Computed values

DFT (LDA) predicts that ZrNbO4 (P4/mmm) (uniaxially strained by +2.4% along [001]) has a volume of 10.4 Å³/atom.

PBE+U predicts that Sr5Ta2V2O15 (P-3m1) has a volume of 13.0 Å³/atom.

When PbS (Fm-3m) is measured, the volume is 25.86 Å³/atom (120 K, diffraction). DFT (LDA) gives PbS (Cmcm) a volume of 24.0 Å³/atom.

DFT (PBE) predicts that Sr2TiN2I2 (I4/mmm) has a volume of 25.6 Å³/atom.

Experimentally, unstrained MgS (Fm-3m) has a volume of 17.61 Å³/atom (diffraction). MACE-MPA-0 (machine-learned potential) gives rock-salt MgS (Fm-3m) (+3% biaxial strain in the (001) plane) a volume of 18.4 Å³/atom.

AM05 gives WMoGe2Si2 (Cm) a volume of 14.0 Å³/atom.

In the lab, LaAlO3 (Pm-3m) shows a volume of 11.08 Å³/atom (diffraction). DFT (PBEsol) predicts that LaAlO3 (Imma) has a volume of 10.8 Å³/atom.

PET-OMat-S (machine-learned potential) gives WMoC (Pna2_1) a volume of 12.6 Å³/atom.